## EuZn$_2$Ge$_2$ (P4/nmm, tetragonal)
DFT (PBE) results
magnetic moment per atom: 1.38 Bohr magnetons per atom
measured: EuZn2Ge2 (I4/mmm): saturation moment per atom 1.32 μB (powder, in a saturating field, 2 K, magnetization at 5.5 T)